{"compound": "1T-CoTe2", "experiment": "CoTe2 (Pnnm): volume = 21.60 Å³/atom (diffraction)", "method": "rev-vdW-DF2", "volume [Å³/atom]": 22}
{"compound": "FePt2Ni9", "space_group": "P4/mmm", "system": "+3% equibiaxial strain in (110)", "method": "GGA-PBEsol", "calculated band gap [eV]": 0.0}
{"compound": "Al3RhN", "space_group": "Pm-3m", "method": "GGA-PBE", "density of states within about 0.2 eV of the Fermi level [states/eV per atom]": 0.274, "shear modulus (Hill average) [GPa]": 43.37, "Young's modulus (Hill average) [GPa]": 119.5, "elastic constant C11 [GPa]": 191.8, "elastic constant C12 [GPa]": 149.1, "elastic constant C44 [GPa]": 69.49}
{"compound": "YTaO4", "space_group": "P21/c", "experiment": "YTaO4 (M' monoclinic, P2/c): formation enthalpy = -2067 kJ/mol (powder, 298 K, oxide melt solution calorimetry with literature oxide enthalpies)", "method": "r2SCAN+rVV10", "remark": "doubtful: it includes the strain energy of another functional's geometry", "energy of formation [eV/atom]": -3.6}
{"compound": "Pt5AlP", "space_group": "P4/mmm", "method": "GGA-PBE", "energy of formation [eV/atom]": -0.6}
{"compound": "HfPbSiGeO8", "space_group": "Imm2", "method": "SevenNet-0 (machine-learned potential)", "shear modulus (Hill average) [GPa]": 92.66, "Young's modulus (Hill average) [GPa]": 239.1, "Poisson's ratio (Hill average)": 0.290, "longitudinal speed of sound in a polycrystal [km/s]": 6.389, "transverse speed of sound in a polycrystal [km/s]": 3.475, "elastic Debye temperature [K]": 517.7}
{"compound": "α-NaAlO2", "space_group": "R-3m", "system": "+1% uniaxial strain along [1-100]", "method": "r²SCAN", "volume [Å³/atom]": 9}
{"compound": "MoB2", "space_group": "P6_3/mmc", "experiment": "MoB2 (hexagonal, P6/mmm): density = 8 g/cm³", "method": "GGA-PBEsol", "lattice constant a [Å]": 2.999, "lattice constant c [Å]": 13.87, "density [g/cm³]": 7.226, "mean distance to the nearest neighbour [Å]": 1.929, "shortest distance from B to its first shell of neighbours [Å]": 1.732, "longest distance from B to its first shell of neighbours [Å]": 1.845}